copper silicide Cu7Si (space group Fm-3m) | r²SCAN | calculated bandgap 0.00 eV
N4OTi5 (space group Immm) | r²SCAN | calculated bandgap 0.00 eV
sodium magnesium arsenide NaMgAs (space group P4/nmm) | HSE | calculated bandgap 1.82 eV
magnesium zinc arsenide Mg2ZnAs2 (space group P2_1/m) | DD-RSH-CAM with spin-orbit coupling | calculated bandgap 1.17 eV
barium bismuth oxide BaBi2O6 (space group P-31m) | HSE | calculated bandgap 2.85 eV [experimental value: band gap 2.6 eV (powder, 295 K, diffuse reflectance)]
samarium gallium germanide SmGaGe (space group P3m1) | HSE (remark: 4f levels left out) | calculated bandgap 0.00 eV
zirconium germanide ZrGe (space group Pnma) | r²SCAN | calculated bandgap 0.00 eV [experimental value: band gap 0 eV (metallic, no gap)]
c-BP | HSE | calculated bandgap 1.96 eV [experimental value: band gap 2.1 eV (zincblende, 300 K)]